Simulation summary

When cubic BN is calculated with AFQMC, the volume is 5.9 Å³/atom. In experiments on it, the volume is 5.91 Å³/atom (diffraction).

We ran PET-OMat-S (machine-learned potential) on Au1 La4 Ru1 (No. 65) (remark: without LO-TO splitting) and found that its top optical phonon is 146 cm-1.

We ran optB86b-vdW on Ag2NiSnS4 (Fmm2) and found that its density of states within about 0.4 eV of the Fermi level is 0.632 states/eV per atom and its largest spin moment on one atom is 0.407 μB.

We ran PET-OMat-S (machine-learned potential) on Ga1 Mg4 Pd1 (No. 97) and found that its lowest optical phonon at the zone centre (negative if imaginary) is 111.3 cm⁻¹.

We ran GGA-PBEsol on TaV2N (C2/m) and found that its density of states within about 0.2 eV of the Fermi level is 0.584 states/eV per atom, its mean Fermi velocity is 3.261 10⁵ m/s, its shear modulus (Hill average) is 117.2 GPa, its Young's modulus (Hill average) is 304.4 GPa, its Poisson's ratio (Hill average) is 0.299 and its longitudinal speed of sound in a polycrystal is 6.339 km/s.

When Mo1 O8 Ti1 Y2 (No. 82) is calculated with GGA-PBEsol, the computed band gap is 2.44 eV.

When ordered AlI0.5Br0.5 (No. 12) is calculated with PET-OMat-S+D3(BJ) (machine-learned potential), the lowest optical phonon at the zone centre (negative if imaginary) is 21.33 cm⁻¹.

We ran r2SCAN+D4 on CuHg2AlS4 (I-4) and found that its mean electron mass is 0.11 m_e.